First-principles data

Ru3Rh (space group Imm2) by PET-OMat-S (machine-learned potential) => volume 14 Å³/atom
NbW$_{3}$ (space group Cmmm, No. 65) by PET-OMat-S (machine-learned potential) => volume 17 Å³/atom
NbVO5 (space group Cm) by MACE-MPA-0 (machine-learned potential) => volume 14 Å³/atom
InBiGaAlSb$_{4}$ (space group I$\bar{4}$, No. 82) by optB86b-vdW => volume 34 Å³/atom
Mg$_{3}$ZnS$_{2}$Se$_{2}$ (space group Fmm2, No. 42) by PET-OMat-S+D3(BJ) (machine-learned potential) => volume 23 Å³/atom
α-quartz GeO2 (space group P3121) by MACE-MPA-0 (machine-learned potential) => volume 14 Å³/atom; vs experiment: volume = 13.53 Å³/atom (diffraction)
AgCuIn$_{6}$ (space group C2/m, No. 12) by GGA-PBEsol => volume 23 Å³/atom
Li$_{2}$H$_{4}$O$_{2}$BrCl (space group P2$_{1}$/m, No. 11) by SevenNet-0 (machine-learned potential) => volume 12 Å³/atom